First-principles data

Task: estimate the MACE-MPA-0 (machine-learned potential) result for orthorhombic AlRuTi (space group Cmcm).
Answer: softest optical mode frequency at q = 0 (negative if unstable) 100.8 1/cm

Task: estimate the HSE06 result for cubic VLiF6 (space group Fm-3m).
Answer: formation enthalpy -2.93 eV/atom

Q: What does PBEsol give for tetragonal ordered Ga0.2Al0.8P (space group I-4m2) (at the lattice parameters of GaAl4As5) (remark: without LO-TO splitting)?
A: The ω_max(Γ) is 423 1/cm.

Task: estimate the PBEsol result for Pt5Sn2 (space group P4/mmm).
Answer: density of states within about 0.2 eV of the Fermi energy 0.201 states/eV per atom, Voigt–Reuss–Hill shear modulus 68.28 GPa, Hill-averaged Young's modulus 183.8 GPa, C11 265.2 GPa, C12 164.1 GPa and C13 169.1 GPa

Q: What does r2SCAN give for hexagonal TiSi2C3 (space group P6_3mc)?
A: The a-axis lattice constant is 3.145 Å, the lattice parameter c is 15.75 Å, the mass density is 3.448 g/cm³, the mean nearest-neighbor separation is 1.913 Å, the d_min(C–first shell) is 1.883 Å and the d_max from C to its first coordination shell is 2.086 Å.

Task: estimate the HSE06 result for Sn4GeSi3 (space group Cm).
Answer: mean atomic volume 27.5 Å3/atom

Task: estimate the r2SCAN result for tetragonal Ru2MoHf3 (space group P4/mmm) (remark: doubtful).
Answer: density of states within about 0.2 eV of the Fermi energy 0.629 states/eV per atom

Task: estimate the MACE-MPA-0 (machine-learned potential) result for W2Mo (space group Cmmm) (remark: without LO-TO splitting).
Answer: ω_max(Γ) 238 1/cm

Q: What does HSE06 give for RbLaSSe (space group R3m)?
A: The theoretical band-gap energy is 3.21 eV.

Q: What does HSE06 give for Heusler SnRh2Mn (space group Fm-3m)?
A: The theoretical band-gap energy is 0.00 eV.

Task: estimate the r2SCAN result for Ba2CaO3 (space group C2/c) (+1.2% shear strain between [001] and [010]).
Answer: strain-induced change in total energy 0.231 meV per atom and σ_shear 0.306 GPa

Task: estimate the PBEsol+DMFT result for orthorhombic ordered Li0.5Na0.5NbS3 (space group Pmm2).
Answer: largest long-lived d-shell local moment in the paramagnetic state 0.014 Bohr magnetons and maximum instantaneous local moment of a d shell 1.645 Bohr magnetons

Q: What does PET-MAD-S 1.6 (machine-learned potential) give for monoclinic Ge2BiSbS5 (space group Cm)?
A: The mean atomic volume is 25.0 Å3/atom.

Q: What does HSE06 give for trigonal Zn2Cd4Se5Te (space group P3m1) (P = 0.5 GPa)?
A: The theoretical band-gap energy is 0.78 eV.

Q: What does PBEsol give for Zr2Ir2BiSb (space group P-4m2)?
A: The softest optical mode frequency at q = 0 (negative if unstable) is 92.70 1/cm.

Task: estimate the r2SCAN result for orthorhombic GaAu6Sr4Si (space group Fmm2).
Answer: formation enthalpy -0.75 eV/atom

Task: estimate the PET-OMat-S (machine-learned potential) result for rhombohedral Al7NAs6 (space group R3m).
Answer: softest optical mode frequency at q = 0 (negative if unstable) 15.66 1/cm

Task: estimate the HSE06 result for monoclinic Cd2SrCs2S4 (space group C2/m) (at the lattice parameters of Cs2SrZn2S4).
Answer: theoretical band-gap energy 3.06 eV

Q: What does PBEsol give for triclinic InSnRbBr5Cl (space group P1)?
A: The mean atomic volume is 37.3 Å3/atom.

Q: What does r2SCAN give for rhombohedral ordered Mg0.2Zn0.8Se0.4Te0.6 (space group R3m) (ε = +2% along [1-100], all other strain components zero)?
A: The strain-induced change in total energy is 2.824 meV per atom and the σ (uniaxial, tension positive) is 1.639 GPa.

Task: estimate the HSE06 result for trigonal Ge3P4 (space group P31c).
Answer: theoretical band-gap energy 1.20 eV

Q: What does PBEsol give for monoclinic RbCsO2Cl (space group Cm)?
A: The mean atomic volume is 28.4 Å3/atom.

Q: What does PBEsol give for AgIrS2 (space group P-3m1) (remark: doubtful)?
A: The orientationally averaged electronic relative permittivity εr,∞ is 21.94 and the n_avg (long-wavelength limit, mean over directions) is 4.684.

Task: estimate the r2SCAN result for rhombohedral CdNi2Sr (space group R-3m).
Answer: mass density 6.158 g/cm³, mean nearest-neighbor separation 2.618 Å, a-axis lattice constant 4.376 Å, lattice parameter c 15.48 Å and mean distance between the strontium site and the 2 closest atoms 2.848 Å

Task: estimate the r2SCAN result for trigonal Pd2LaCaAs2 (space group P-3m1).
Answer: a-axis lattice constant 4.313 Å, lattice parameter c 8.151 Å, mass density 6.851 g/cm³, mean nearest-neighbor separation 2.724 Å, d_min(As–first shell) 2.492 Å and d_max from As to its first coordination shell 2.492 Å

Q: What does PBEsol give for rhombohedral SbInF6 (space group R-3)?
A: The C33 is 35.39 GPa, the C44 is 19.80 GPa, the polycrystalline Poisson's ratio ν (Hill average) is -0.007, the speed of sound (longitudinal, polycrystalline) is 2.518 km/s, the shear sound speed (polycrystalline) is 1.786 km/s and the Debye temperature ΘD from the average sound velocity is 220.5 K.

Q: What does HSE06 give for monoclinic SrBa4N2S2 (space group C2/m)?
A: The shear sound speed (polycrystalline) is 1.865 km/s and the Debye temperature ΘD from the average sound velocity is 202.2 K.

Task: estimate the HSE06 result for tetragonal Al3AgAs2Te2 (space group P-4m2) (+0.8% (100) biaxial strain).
Answer: theoretical band-gap energy 1.56 eV

Task: estimate the HSE06 result for tetragonal RhCuHf2 (space group P4/mmm).
Answer: density of states within about 0.2 eV of the Fermi energy 0.736 states/eV per atom and average Fermi velocity 3.932 10⁵ m/s

Task: estimate the GW (G0W0 from r²SCAN) result for orthorhombic zinc metastannate (space group Amm2).
Answer: theoretical band-gap energy 2.48 eV
In the lab, ZnSnO3 (R-3) shows an optical gap of 3.7 eV (at an unstated temperature, by optical absorption).

Task: estimate the vdW-DF3-opt2 result for monoclinic SnIrSe4 (space group C2/m) (+0.8% (100) biaxial strain).
Answer: theoretical band-gap energy 0.00 eV

Task: estimate the vdW-DF2 result for rhombohedral Ga3ZnHf2 (space group R-3m).
Answer: formation enthalpy -0.11 eV/atom